Relaxed structures from a DFT study of interstitial Au in HfSiO4 (I41/amd)

They can include metastable forms and reference structures, such as a clean host or a free molecule. Learned potentials proposed many of the starting structures, and made any amorphous part.

A periodic cell (AuHf16O64Si16, charge +3, net moment 2 μB), relaxed in HSE06:
97
Lattice="6.5812 -6.5812 5.9708 6.5812 6.5812 5.9708 -6.5812 -6.5812 5.9708" pbc="T T T"
Au 1.643 0.129 1.498
O -1.212 -1.724 2.644
O 1.235 -1.642 2.671
Si -0.037 -1.64 3.754
Hf 3.388 1.689 3.786
O 3.295 -0.443 4.096
O 3.334 -2.868 4.17
O 0.039 -2.851 4.806
O -0.027 -0.395 4.777
Hf 0.04 -4.937 5.204
Si 3.289 -1.623 5.23
O -2.032 -4.804 5.535
O 2.072 -4.945 5.648
O 4.467 -4.938 5.622
O 2.076 1.632 5.58
O 4.5 1.651 5.643
O -4.502 -4.977 5.875
O 2.073 -1.628 6.294
O 4.502 -1.605 6.298
Hf 6.385 4.766 6.646
Si 3.273 -4.935 6.733
Si -3.079 -4.795 6.708
Hf 0.001 -1.649 6.736
Hf 6.58 -1.621 6.725
Si 3.261 1.642 6.699
O -0.024 -6.144 7.128
O -0.005 -3.72 7.139
O 6.457 -3.697 7.089
O 6.598 0.42 7.12
O 6.594 2.818 7.115
O 6.197 -6.121 7.207
O -2.911 -6.121 7.732
O 3.31 -6.144 7.81
O -3.17 -3.696 7.85
O 3.291 -3.72 7.799
O 3.264 0.44 7.785
O 3.258 2.855 7.776
Hf 3.265 -8.217 8.231
Si 0.014 -4.934 8.206
Si 6.365 -4.794 8.231
Hf 3.286 -1.65 8.203
Si 6.595 1.611 8.203
Hf -3.098 -8.397 8.292
O -1.144 -8.268 8.645
O 1.238 -8.204 8.624
O 5.355 -1.657 8.64
O 7.782 -1.665 8.622
O -1.216 -1.606 8.64
O 1.214 -1.628 8.644
O 7.789 -4.977 9.063
O 5.375 1.633 9.245
O -1.18 -4.938 9.316
O 1.214 -4.945 9.29
O 7.796 1.644 9.286
O 5.318 -4.803 9.405
Hf 3.331 1.65 9.627
Si 0.067 -8.23 9.722
Hf 3.246 -4.936 9.734
Si 6.576 -1.656 9.707
Si -0.003 -1.623 9.708
Hf 9.85 1.608 9.726
O 3.242 -9.459 10.128
O 3.307 -7.023 10.126
O 3.247 -2.851 10.133
O 9.827 -2.862 10.129
O 9.847 -0.439 10.126
O 3.313 -0.396 10.161
O 0.04 -9.443 10.78
O 0.02 -7.02 10.783
O -0.048 -2.868 10.768
O 6.626 -2.878 10.782
O -0.009 -0.444 10.842
O 6.561 -0.442 10.783
Hf -0.103 -11.474 11.152
Si 3.292 -8.237 11.203
Hf 0.018 -4.973 11.183
Si 3.323 -1.64 11.185
Si 9.801 -1.649 11.188
Hf 6.536 -4.93 11.282
O 2.072 -4.938 11.623
O 4.492 -4.949 11.664
O 2.086 -8.246 12.287
O 4.512 -8.238 12.269
O 4.499 -1.724 12.295
O 11.011 -1.688 12.264
O 2.051 -1.641 12.268
O 8.629 -1.622 12.286
Si 3.272 -4.971 12.706
Hf 6.602 -1.636 12.678
O 6.604 -6.141 13.123
O 6.609 -3.726 13.133
O 3.269 -6.161 13.789
O 3.273 -3.763 13.794
Hf 3.286 -8.202 14.185
Si 6.606 -4.939 14.209
O 5.368 -4.93 15.266
O 7.791 -4.949 15.328

A periodic cell (AuHf16O64Si16, charge -5, net moment 2 μB), relaxed in HSE06 with forces of up to 0.16 eV/Å left:
97
Lattice="6.5812 -6.5812 5.9708 6.5812 6.5812 5.9708 -6.5812 -6.5812 5.9708" pbc="T T T"
O 1.223 -2.056 2.724
O -1.195 -1.642 2.654
Hf 3.21 1.655 3.567
Si 0.032 -1.696 3.728
O 3.273 -2.789 4.103
O 3.338 -0.391 4.131
O 0.07 -0.461 4.779
O -0.04 -2.87 4.868
Si 3.301 -1.611 5.201
Hf 0.13 -4.953 5.299
O 4.53 -4.559 5.338
O -1.991 -4.953 5.514
O -4.328 -4.543 5.479
O 2.108 1.611 5.627
O 2.256 -4.993 5.673
O 4.589 1.571 5.857
O 2.087 -1.679 6.288
O 4.501 -1.606 6.295
Si -3.135 -5.005 6.726
Si 3.664 -5.031 6.697
Hf -0.004 -1.683 6.72
Hf 6.592 -1.654 6.712
Si 3.275 1.607 6.741
Hf 6.574 4.904 6.743
O 5.306 -5.725 7.046
O 0.192 -6.176 7.106
O 6.629 2.819 7.126
O -0.126 -3.766 7.162
O 6.51 -3.622 7.209
O 6.689 0.393 7.171
Au -4.934 -6.26 7.462
O -3.22 -3.622 7.716
O 3.099 -6.177 7.819
O 3.417 -3.766 7.763
O 3.209 0.388 7.818
O 3.222 2.844 7.802
O -2.015 -5.725 7.878
Hf -3.283 -8.259 8.182
Hf 3.295 -8.207 8.203
Si -0.373 -5.031 8.228
Si 6.426 -5.005 8.199
Hf 3.295 -1.683 8.205
Si 6.614 1.624 8.217
O -1.169 -8.276 8.616
O 1.204 -1.68 8.637
O -1.21 -1.607 8.63
O 5.353 -1.58 8.636
O 1.242 -8.259 8.65
O 7.789 -1.64 8.655
O 5.363 1.637 9.212
O 1.035 -4.993 9.252
O 7.793 1.64 9.339
O 5.282 -4.952 9.411
O 7.619 -4.543 9.446
Hf 3.16 -4.953 9.626
O -1.239 -4.558 9.587
Si 0.022 -8.237 9.711
Si -0.01 -1.611 9.724
Si 6.562 -1.632 9.71
Hf 3.303 1.677 9.722
Hf 9.898 1.688 9.691
O 3.419 -9.358 10.05
O 3.271 -6.985 10.134
O 3.331 -2.87 10.057
O 9.827 -2.838 10.096
O 3.221 -0.46 10.146
O 9.912 -0.423 10.137
O 0.046 -9.419 10.8
O -0.04 -7.004 10.758
O 0.017 -2.788 10.822
O 6.454 -2.777 10.846
O -0.048 -0.39 10.793
O 6.601 -0.404 10.762
Si 3.31 -8.213 11.186
Hf -0.025 -4.893 11.204
Hf 6.57 -4.905 11.174
Si 3.259 -1.696 11.197
Si 9.85 -1.656 11.184
Hf 0.081 -11.507 11.357
O 2.079 -4.942 11.557
O 4.509 -4.945 11.684
O 2.083 -8.221 12.241
O 2.068 -2.056 12.201
O 8.631 -1.677 12.245
O 4.52 -8.161 12.259
O 11.042 -1.694 12.28
O 4.486 -1.642 12.271
Si 3.259 -4.957 12.678
Hf 6.577 -1.625 12.693
O 6.663 -6.194 13.077
O 6.651 -3.737 13.093
O 3.184 -6.189 13.725
O 3.243 -3.762 13.769
Hf 3.281 -8.235 14.183
Si 6.597 -4.974 14.154
O 5.283 -5.009 15.038
O 7.764 -4.97 15.268

A periodic cell (AuHf16O64Si16, charge +3), relaxed in DD-RSH-CAM:
97
Lattice="6.5812 -6.5812 5.9708 6.5812 6.5812 5.9708 -6.5812 -6.5812 5.9708" pbc="T T T"
Au 1.669 0.218 1.576
O 1.204 -1.858 2.682
O -1.215 -1.73 2.657
Si -0.01 -1.707 3.747
Hf 3.422 1.705 3.797
O 3.279 -0.454 4.092
O 3.356 -2.872 4.195
O 0.014 -0.424 4.739
O -0.008 -2.864 4.859
Hf 0.047 -4.95 5.214
Si 3.29 -1.62 5.237
O 4.5 -4.96 5.647
O -4.421 -4.816 5.642
O -1.993 -4.813 5.563
O 2.073 1.636 5.567
O 4.484 1.652 5.645
O 2.103 -4.938 5.66
O 2.08 -1.634 6.299
O 4.494 -1.592 6.303
Si -3.132 -4.735 6.633
Si 3.3 -4.924 6.741
Hf -0.002 -1.675 6.737
Hf 6.578 -1.627 6.718
Si 3.245 1.649 6.7
Hf 6.401 4.737 6.699
O -0.012 -6.149 7.135
O 6.452 -3.732 7.059
O 6.596 0.406 7.134
O 6.574 2.775 7.11
O 0.02 -3.735 7.164
O 6.321 -6.188 7.261
O -3.012 -6.09 7.692
O 3.33 -6.122 7.82
O -3.187 -3.694 7.828
O 3.31 -3.716 7.816
O 3.25 0.454 7.779
O 3.248 2.859 7.768
Hf 3.267 -8.206 8.238
Si 0.024 -4.948 8.21
Si 6.344 -4.802 8.203
Hf 3.279 -1.623 8.214
Si 6.589 1.591 8.217
Hf -3.148 -8.428 8.315
O -1.165 -8.257 8.641
O 1.218 -8.207 8.621
O 5.36 -1.69 8.645
O 7.774 -1.689 8.62
O 1.202 -1.62 8.649
O -1.21 -1.632 8.656
O 7.835 -5.012 8.921
O -1.175 -4.952 9.309
O 1.209 -4.954 9.302
O 5.379 1.628 9.257
O 7.791 1.62 9.295
O 5.349 -4.813 9.4
Hf 3.315 1.689 9.649
Si 0.044 -8.222 9.708
Hf 3.238 -4.912 9.743
Si 6.577 -1.682 9.708
Si -0.001 -1.625 9.724
Hf 9.852 1.596 9.745
O 3.285 -9.4 10.104
O 3.292 -6.992 10.134
O 9.843 -2.858 10.138
O 9.849 -0.452 10.133
O 3.332 -0.381 10.147
O 3.189 -2.813 10.193
O 0.019 -9.43 10.763
O 0.01 -7.026 10.78
O -0.015 -2.861 10.79
O 6.631 -2.906 10.771
O 6.56 -0.478 10.787
O -0.01 -0.443 10.841
Hf -0.05 -11.467 11.095
Si 3.294 -8.205 11.199
Hf 0.018 -4.983 11.197
Si 3.31 -1.578 11.207
Si 9.816 -1.65 11.2
Hf 6.515 -4.964 11.305
O 2.068 -4.942 11.638
O 4.473 -4.95 11.661
O 2.088 -8.236 12.276
O 4.499 -8.213 12.276
O 4.468 -1.716 12.312
O 11.022 -1.679 12.273
O 8.638 -1.626 12.284
O 2.047 -1.408 12.328
Si 3.265 -4.978 12.712
Hf 6.597 -1.645 12.677
O 6.569 -6.148 13.109
O 6.574 -3.744 13.118
O 3.271 -6.158 13.794
O 3.267 -3.777 13.793
Hf 3.289 -8.199 14.184
Si 6.578 -4.948 14.188
O 5.365 -4.935 15.258
O 7.77 -4.946 15.272

A periodic cell (AuHf16O64Si16, charge +2, net moment 1 μB), relaxed in DD-RSH-CAM with forces of up to 0.19 eV/Å left:
97
Lattice="6.5812 -6.5812 5.9708 6.5812 6.5812 5.9708 -6.5812 -6.5812 5.9708" pbc="T T T"
Au 1.647 0.228 1.611
O 1.204 -1.84 2.68
O -1.209 -1.716 2.653
Si -0.013 -1.698 3.746
Hf 3.379 1.696 3.791
O 3.275 -0.449 4.094
O 3.343 -2.866 4.172
O -0.008 -2.862 4.849
O 0 -0.432 4.752
Hf 0.043 -4.944 5.216
Si 3.288 -1.625 5.223
O -4.422 -4.855 5.647
O 2.095 -4.942 5.647
O 4.488 -4.938 5.632
O -2.004 -4.816 5.567
O 2.085 1.634 5.603
O 4.486 1.641 5.645
O 2.08 -1.634 6.29
O 4.494 -1.601 6.292
Si 3.291 -4.931 6.729
Si -3.137 -4.789 6.659
Hf 0 -1.661 6.733
Hf 6.578 -1.622 6.714
Si 3.265 1.641 6.716
Hf 6.446 4.769 6.695
O -0.012 -6.143 7.138
O 6.492 -3.698 7.089
O 6.596 0.418 7.128
O 6.563 2.79 7.109
O 6.244 -6.105 7.241
O 0.009 -3.729 7.16
O -2.945 -6.093 7.712
O 3.303 -6.132 7.806
O -3.229 -3.705 7.823
O 3.29 -3.72 7.791
O 3.268 0.443 7.793
O 3.266 2.851 7.782
Hf 3.275 -8.216 8.226
Si 0.006 -4.94 8.212
Si 6.365 -4.774 8.243
Hf 3.286 -1.643 8.209
Si 6.587 1.604 8.212
Hf -3.163 -8.402 8.267
O -1.167 -8.262 8.634
O 1.22 -8.214 8.623
O 5.368 -1.664 8.637
O 7.78 -1.661 8.626
O 1.205 -1.624 8.648
O -1.207 -1.618 8.652
O 7.723 -4.882 9.179
O -1.186 -4.93 9.314
O 1.196 -4.95 9.299
O 5.382 1.626 9.261
O 7.793 1.636 9.283
O 5.29 -4.796 9.384
Si 0.038 -8.229 9.705
Hf 3.234 -4.927 9.729
Si 6.579 -1.656 9.707
Si 0.001 -1.625 9.721
Hf 9.862 1.608 9.734
Hf 3.312 1.664 9.667
O 3.284 -9.415 10.107
O 3.293 -7.01 10.13
O 9.854 -2.855 10.137
O 3.241 -2.841 10.135
O 9.859 -0.447 10.133
O 3.314 -0.415 10.157
O 0.019 -9.434 10.765
O 0.007 -7.026 10.773
O -0.024 -2.859 10.782
O 6.608 -2.865 10.784
O 6.57 -0.452 10.782
O 0.009 -0.446 10.845
Hf -0.049 -11.476 11.135
Si 3.293 -8.22 11.198
Hf 0.008 -4.969 11.189
Hf 6.546 -4.944 11.246
Si 3.304 -1.641 11.199
Si 9.834 -1.648 11.201
O 2.074 -4.939 11.634
O 4.484 -4.962 11.652
O 2.087 -8.235 12.274
O 4.496 -8.225 12.277
O 4.492 -1.721 12.289
O 11.039 -1.678 12.271
O 2.075 -1.635 12.294
O 8.649 -1.633 12.279
Si 3.28 -4.98 12.703
Hf 6.598 -1.645 12.675
O 6.584 -6.145 13.1
O 6.588 -3.741 13.112
O 3.271 -6.164 13.785
O 3.299 -3.786 13.792
Hf 3.288 -8.209 14.19
Si 6.588 -4.948 14.182
O 5.378 -4.946 15.26
O 7.777 -4.949 15.275

A periodic cell (AuHf16O64Si16, charge +1), relaxed in DD-RSH-CAM with forces of up to 0.19 eV/Å left:
97
Lattice="6.5812 -6.5812 5.9708 6.5812 6.5812 5.9708 -6.5812 -6.5812 5.9708" pbc="T T T"
Au 1.633 0.193 1.496
O -1.206 -1.709 2.639
O 1.198 -1.88 2.672
Si -0.013 -1.702 3.733
Hf 3.309 1.674 3.769
O 3.254 -0.46 4.084
O 3.33 -2.874 4.157
O 0.001 -0.445 4.747
O -0.022 -2.868 4.839
Hf 0.031 -4.945 5.212
Si 3.28 -1.637 5.208
O 2.089 -4.953 5.631
O 4.482 -4.936 5.616
O -4.41 -4.775 5.575
O -2.014 -4.833 5.57
O 2.08 1.621 5.632
O 4.475 1.614 5.63
O 2.075 -1.646 6.28
O 4.487 -1.616 6.278
Si 3.288 -4.943 6.711
Si -3.172 -4.803 6.651
Hf -0.007 -1.657 6.717
Hf 6.574 -1.64 6.706
Si 3.272 1.623 6.718
Hf 6.479 4.762 6.683
O -0.014 -6.146 7.132
O 6.532 -3.7 7.107
O 6.592 0.404 7.122
O 6.53 2.773 7.096
O 6.218 -6.08 7.216
O -0.005 -3.731 7.151
O -2.948 -6.087 7.701
O 3.285 -6.146 7.787
O -3.26 -3.705 7.81
O 3.278 -3.731 7.767
O 3.278 0.426 7.798
O 3.278 2.837 7.779
Hf -3.205 -8.401 8.233
Hf 3.277 -8.229 8.213
Si -0.015 -4.943 8.207
Hf 3.281 -1.658 8.202
Si 6.58 1.594 8.203
Si 6.442 -4.796 8.267
O -1.186 -8.266 8.623
O 1.211 -8.23 8.619
O 5.366 -1.651 8.623
O 7.776 -1.661 8.631
O -1.215 -1.617 8.639
O 1.199 -1.646 8.637
O 1.183 -4.952 9.287
O -1.21 -4.936 9.302
O 5.286 -4.83 9.348
O 7.681 -4.767 9.343
O 5.38 1.613 9.26
O 7.791 1.636 9.266
Si 0.018 -8.242 9.693
Hf 3.242 -4.944 9.706
Si -0.007 -1.637 9.709
Si 6.568 -1.647 9.703
Hf 9.866 1.605 9.717
Hf 3.301 1.652 9.675
O 3.303 -9.412 10.083
O 3.283 -7.019 10.117
O 3.293 -2.868 10.081
O 9.859 -2.864 10.13
O 9.858 -0.456 10.127
O 3.274 -0.446 10.171
O -0.003 -9.445 10.758
O -0.002 -7.038 10.761
O -0.056 -2.874 10.76
O 6.551 -2.829 10.806
O 0.02 -0.461 10.833
O 6.572 -0.437 10.77
Hf -0.038 -11.49 11.151
Si 3.287 -8.229 11.185
Hf -0.011 -4.976 11.172
Hf 6.552 -4.927 11.213
Si 3.288 -1.702 11.187
Si 9.837 -1.66 11.195
O 4.474 -4.97 11.629
O 2.063 -4.947 11.622
O 2.076 -1.876 12.248
O 2.079 -8.243 12.258
O 4.489 -8.233 12.266
O 4.482 -1.71 12.279
O 11.042 -1.685 12.265
O 8.645 -1.649 12.269
Si 3.274 -4.989 12.686
Hf 6.579 -1.648 12.673
O 6.577 -6.155 13.09
O 6.577 -3.745 13.11
O 3.261 -6.178 13.767
O 3.324 -3.809 13.792
Hf 3.28 -8.222 14.184
Si 6.582 -4.958 14.171
O 5.38 -4.968 15.259
O 7.775 -4.96 15.257

A periodic cell (AuHf16O64Si16, net moment 1 μB), relaxed in DD-RSH-CAM with forces of up to 0.12 eV/Å left:
97
Lattice="6.5812 -6.5812 5.9708 6.5812 6.5812 5.9708 -6.5812 -6.5812 5.9708" pbc="T T T"
Au 1.515 0.059 2.184
O -1.185 -1.659 2.64
O 1.213 -2.151 2.767
Si -0.003 -1.73 3.747
Hf 3.358 1.675 3.752
O 3.384 -2.861 4.16
O 3.393 -0.437 4.163
O 0.034 -0.458 4.766
O -0.102 -2.865 4.885
Hf -0.006 -4.932 5.225
Si 3.327 -1.646 5.225
O 2.06 -4.931 5.636
O 4.443 -4.9 5.588
O -2.076 -4.847 5.572
O 2.088 1.626 5.609
O 4.489 1.652 5.645
O -4.486 -4.96 5.678
O 2.095 -1.659 6.273
O 4.509 -1.631 6.322
Si -3.219 -4.918 6.7
Si 3.27 -4.935 6.703
Hf 0.002 -1.643 6.717
Hf 6.59 -1.591 6.704
Si 3.272 1.638 6.713
Hf 6.554 4.856 6.695
O -0.003 -6.131 7.14
O 6.189 -5.944 7.09
O 6.507 -3.606 7.097
O 6.586 0.45 7.129
O 6.533 2.819 7.085
O -0.01 -3.721 7.163
O -2.853 -6.125 7.716
O 3.269 -6.142 7.777
O -3.29 -3.739 7.806
O 3.277 -3.73 7.772
O 3.275 0.436 7.791
O 3.268 2.847 7.781
Hf -3.181 -8.35 8.209
Hf 3.303 -8.225 8.206
Si -0.007 -4.93 8.215
Si 6.394 -4.738 8.209
Hf 3.298 -1.652 8.207
Si 6.575 1.65 8.205
O -1.146 -8.25 8.608
O 1.241 -8.207 8.62
O -1.201 -1.619 8.637
O 1.212 -1.629 8.627
O 5.377 -1.624 8.642
O 7.79 -1.619 8.641
O -1.181 -4.89 9.33
O 1.196 -4.942 9.287
O 5.272 -4.84 9.332
O 7.631 -4.601 9.316
O 7.775 1.636 9.281
O 5.365 1.654 9.258
Si 0.043 -8.221 9.693
Hf 3.244 -4.944 9.708
Si 0.01 -1.625 9.705
Si 6.581 -1.624 9.712
Hf 3.286 1.641 9.701
Hf 9.859 1.633 9.707
O 3.287 -9.428 10.108
O 3.303 -7.026 10.119
O 3.295 -2.867 10.084
O 9.893 -2.85 10.124
O 3.299 -0.453 10.146
O 9.874 -0.443 10.126
O 0.026 -9.421 10.756
O 0.012 -7.01 10.761
O -0.008 -2.849 10.764
O 6.556 -2.806 10.818
O 0.024 -0.443 10.813
O 6.575 -0.419 10.785
Hf -0.041 -11.487 11.184
Si 3.298 -8.232 11.193
Hf 0 -4.934 11.193
Hf 6.557 -4.905 11.201
Si 3.298 -1.692 11.187
Si 9.873 -1.646 11.195
O 2.078 -4.951 11.622
O 4.489 -4.967 11.63
O 2.091 -1.806 12.24
O 2.089 -8.229 12.264
O 4.491 -8.22 12.281
O 4.509 -1.724 12.259
O 11.075 -1.664 12.267
O 8.67 -1.646 12.263
Si 3.288 -4.982 12.691
Hf 6.595 -1.635 12.68
O 6.591 -6.142 13.094
O 6.599 -3.737 13.105
O 3.27 -6.178 13.766
O 3.323 -3.798 13.78
Hf 3.289 -8.233 14.183
Si 6.59 -4.945 14.178
O 5.383 -4.956 15.252
O 7.787 -4.945 15.262

A periodic cell (AuHf16O64Si16, charge -1), relaxed in DD-RSH-CAM:
97
Lattice="6.5812 -6.5812 5.9708 6.5812 6.5812 5.9708 -6.5812 -6.5812 5.9708" pbc="T T T"
O 1.148 -1.238 2.36
O -1.068 -1.725 2.696
Hf 3.308 1.647 3.721
Si 0.312 -1.702 3.753
O 1.94 -2.281 4.093
Au 4.527 -3.07 4.244
O 3.324 -0.331 4.169
O 0.101 -0.448 4.808
O -0.204 -2.857 4.87
Hf -0.023 -4.89 5.241
Si 3.089 -1.605 5.179
O -4.487 -4.956 5.646
O -2.083 -4.954 5.635
O 2.104 -4.962 5.616
O 2.095 1.677 5.641
O 4.535 -5.168 5.661
O 4.515 1.684 5.664
O 2.061 -1.56 6.436
O 4.426 -1.459 6.356
Si 3.318 -4.98 6.697
Si -3.275 -4.948 6.708
Hf -0.02 -1.642 6.71
Hf 6.542 -1.596 6.717
Si 3.297 1.671 6.72
Hf 6.586 4.976 6.698
O 0.043 -6.101 7.101
O 6.546 -6.065 7.067
O 6.549 -3.69 7.102
O 6.578 0.464 7.132
O 6.619 2.869 7.132
O 0.007 -3.713 7.155
O 3.331 -3.745 7.739
O 3.301 -6.153 7.812
O -3.25 -6.136 7.779
O -3.278 -3.732 7.764
O 3.268 0.492 7.821
O 3.307 2.878 7.792
Hf -3.413 -8.19 8.231
Hf 3.446 -8.228 8.246
Si 0.02 -4.928 8.207
Si 6.58 -4.9 8.184
Hf 3.302 -1.617 8.184
Si 6.535 1.666 8.195
O 1.369 -8.159 8.613
O -1.021 -8.053 8.567
O -1.211 -1.628 8.63
O 5.397 -1.634 8.625
O 7.792 -1.638 8.618
O 1.21 -1.654 8.654
O 7.799 -4.896 9.242
O -1.184 -4.93 9.28
O 1.227 -4.927 9.271
O 5.394 -4.938 9.28
O 7.719 1.629 9.29
O 5.342 1.652 9.265
Hf 9.727 1.457 9.643
Si 0.173 -8.116 9.662
Hf 3.309 -4.93 9.68
Si 0.002 -1.654 9.694
Si 6.593 -1.645 9.705
Hf 3.295 1.648 9.694
O 3.314 -9.434 10.145
O 3.359 -7.012 10.138
O 3.349 -2.862 10.086
O 9.905 -2.879 10.112
O 9.867 -0.516 10.088
O 3.327 -0.441 10.115
O 0.197 -9.371 10.729
O 0.074 -6.971 10.787
O -0.023 -2.858 10.757
O 6.599 -2.859 10.765
O 0.025 -0.449 10.769
O 6.588 -0.435 10.77
Hf 0.043 -11.573 11.196
Si 3.303 -8.219 11.205
Hf 6.6 -4.959 11.18
Hf 0.006 -4.903 11.19
Si 3.34 -1.665 11.174
Si 9.884 -1.694 11.199
O 2.094 -4.931 11.578
O 4.508 -4.919 11.633
O 2.101 -1.691 12.19
O 8.68 -1.662 12.241
O 2.085 -8.215 12.269
O 4.475 -8.194 12.309
O 4.522 -1.668 12.269
O 11.091 -1.645 12.27
Si 3.274 -4.92 12.672
Hf 6.617 -1.622 12.678
O 6.594 -6.135 13.081
O 6.598 -3.717 13.13
O 3.242 -6.157 13.728
O 3.182 -3.745 13.773
Hf 3.288 -8.263 14.152
Si 6.608 -4.95 14.164
O 5.395 -5.046 15.231
O 7.798 -4.947 15.254

A periodic cell (AuHf16O64Si16, charge -2, net moment 1 μB), relaxed in DD-RSH-CAM:
97
Lattice="6.5812 -6.5812 5.9708 6.5812 6.5812 5.9708 -6.5812 -6.5812 5.9708" pbc="T T T"
O 1.164 -1.242 2.355
O -1.064 -1.715 2.697
Si 0.326 -1.704 3.739
Hf 3.307 1.657 3.71
O 1.962 -2.294 4.084
O 3.304 -0.31 4.177
Au 4.618 -3.109 4.404
O 0.119 -0.452 4.794
O -0.192 -2.856 4.859
Hf -0.024 -4.892 5.231
Si 3.107 -1.609 5.165
O -2.081 -4.952 5.635
O -4.48 -4.915 5.632
O 2.068 -4.946 5.633
O 2.096 1.693 5.637
O 4.437 -5.411 5.663
O 4.515 1.688 5.674
O 2.075 -1.585 6.425
O 4.433 -1.407 6.364
Si 3.29 -5.025 6.701
Si -3.285 -4.94 6.7
Hf -0.01 -1.649 6.698
Hf 6.554 -1.593 6.705
Si 3.292 1.673 6.722
Hf 6.598 4.999 6.688
O 0.035 -6.101 7.106
O 6.526 -6.058 7.078
O 6.525 -3.669 7.122
O 6.591 0.47 7.136
O 6.621 2.877 7.14
O 0.001 -3.712 7.151
O 3.358 -3.764 7.722
O -3.251 -6.127 7.778
O -3.277 -3.724 7.762
O 3.247 0.495 7.824
O 3.294 2.878 7.799
O 3.249 -6.161 7.854
Hf 3.447 -8.23 8.249
Si 0.016 -4.923 8.207
Si 6.57 -4.892 8.182
Hf 3.307 -1.618 8.176
Si 6.548 1.671 8.205
Hf -3.373 -8.194 8.281
O -1.027 -8.059 8.567
O 1.361 -8.128 8.585
O 1.21 -1.655 8.648
O -1.208 -1.641 8.612
O 5.392 -1.623 8.629
O 7.786 -1.646 8.612
O 7.793 -4.887 9.239
O -1.19 -4.922 9.277
O 1.225 -4.905 9.271
O 5.389 -4.94 9.289
O 7.733 1.633 9.296
O 5.34 1.652 9.262
Si 0.18 -8.083 9.656
Hf 3.305 -4.925 9.686
Si -0.005 -1.656 9.688
Si 6.592 -1.645 9.702
Hf 9.782 1.459 9.679
Hf 3.268 1.652 9.707
O 3.321 -9.419 10.139
O 3.357 -2.857 10.075
O 9.912 -2.885 10.114
O 9.836 -0.541 10.064
O 3.322 -0.438 10.112
O 3.353 -7.003 10.151
O 0.31 -9.284 10.74
O -0.029 -2.866 10.746
O 0.067 -6.92 10.766
O 6.599 -2.859 10.762
O -0.003 -0.472 10.769
O 6.591 -0.436 10.769
Hf -0.032 -11.55 11.175
Si 3.307 -8.213 11.209
Hf 6.604 -4.961 11.173
Hf 0.006 -4.886 11.202
Si 3.337 -1.663 11.173
Si 9.886 -1.695 11.197
O 2.101 -4.899 11.592
O 4.511 -4.919 11.643
O 2.095 -1.708 12.173
O 8.677 -1.662 12.231
O 2.103 -8.189 12.286
O 4.488 -8.191 12.299
O 4.528 -1.664 12.257
O 11.085 -1.673 12.279
Si 3.282 -4.905 12.692
Hf 6.614 -1.625 12.68
O 6.637 -6.146 13.043
O 6.582 -3.729 13.124
O 3.228 -6.151 13.727
O 3.226 -3.733 13.803
Hf 3.289 -8.251 14.15
Si 6.591 -4.978 14.147
O 5.358 -5.184 15.148
O 7.774 -4.934 15.242

A periodic cell (AuHf16O64Si16, charge -3), relaxed in DD-RSH-CAM with forces of up to 0.14 eV/Å left:
97
Lattice="6.5812 -6.5812 5.9708 6.5812 6.5812 5.9708 -6.5812 -6.5812 5.9708" pbc="T T T"
Au 1.64 0.305 1.487
O 1.202 -1.926 2.685
O -1.198 -1.669 2.65
Si 0.006 -1.722 3.736
Hf 3.281 1.669 3.679
O 3.243 -2.807 4.088
O 3.305 -0.428 4.1
O -0.013 -2.898 4.845
O 0.026 -0.494 4.779
Si 3.281 -1.633 5.191
Hf 0.125 -4.985 5.284
O 4.485 -4.563 5.356
O -2.006 -4.94 5.523
O -4.348 -4.704 5.522
O 2.07 1.6 5.648
O 2.25 -5.034 5.659
O 4.489 1.572 5.726
O 2.082 -1.685 6.28
O 4.484 -1.641 6.268
Si -3.093 -4.987 6.75
Si 3.629 -5.049 6.711
Hf -0.013 -1.705 6.723
Hf 6.578 -1.671 6.705
Si 3.254 1.591 6.737
Hf 6.525 4.841 6.718
O 5.287 -5.708 7.047
O 0.171 -6.198 7.089
O -0.116 -3.794 7.146
O 6.625 0.39 7.149
O 6.574 2.793 7.13
O 6.567 -3.682 7.155
O 3.103 -6.197 7.828
O 3.39 -3.796 7.771
O -3.295 -3.681 7.763
O 3.246 0.376 7.803
O 3.253 2.815 7.795
O -2.011 -5.706 7.871
Hf -3.256 -8.326 8.202
Hf 3.271 -8.234 8.217
Si -0.357 -5.047 8.204
Si 6.369 -4.989 8.169
Hf 3.286 -1.707 8.195
Si 6.59 1.596 8.217
O -1.182 -8.29 8.615
O 1.214 -8.271 8.636
O 1.193 -1.685 8.638
O 7.777 -1.651 8.639
O -1.212 -1.642 8.648
O 5.36 -1.648 8.621
O 5.373 1.603 9.238
O 1.022 -5.034 9.257
O 7.79 1.628 9.302
O 5.279 -4.94 9.394
O 7.621 -4.704 9.396
Hf 3.148 -4.984 9.636
O -1.21 -4.561 9.562
Si 0.012 -8.248 9.698
Si 6.563 -1.661 9.697
Si -0.008 -1.634 9.725
Hf 3.304 1.646 9.725
Hf 9.883 1.654 9.699
O 3.353 -9.397 10.073
O 3.266 -7.026 10.139
O 3.285 -2.897 10.074
O 9.818 -2.854 10.115
O 3.247 -0.495 10.141
O 9.906 -0.453 10.133
O 0.035 -9.433 10.773
O -0.053 -7.035 10.755
O 0.031 -2.804 10.83
O 6.502 -2.816 10.816
O -0.032 -0.429 10.816
O 6.587 -0.445 10.75
Hf -0.005 -11.494 11.239
Si 3.291 -8.242 11.192
Hf -0.029 -4.926 11.188
Hf 6.55 -4.937 11.163
Si 3.267 -1.723 11.184
Si 9.842 -1.667 11.189
O 2.064 -4.954 11.589
O 4.481 -4.978 11.651
O 2.076 -8.232 12.249
O 2.07 -1.926 12.234
O 4.494 -8.229 12.268
O 4.472 -1.67 12.27
O 8.641 -1.69 12.253
O 11.034 -1.709 12.272
Si 3.265 -4.987 12.673
Hf 6.585 -1.652 12.673
O 6.608 -6.204 13.086
O 6.601 -3.766 13.093
O 3.229 -6.193 13.739
O 3.28 -3.788 13.759
Hf 3.276 -8.252 14.184
Si 6.599 -4.989 14.152
O 5.365 -5.007 15.163
O 7.784 -4.98 15.241
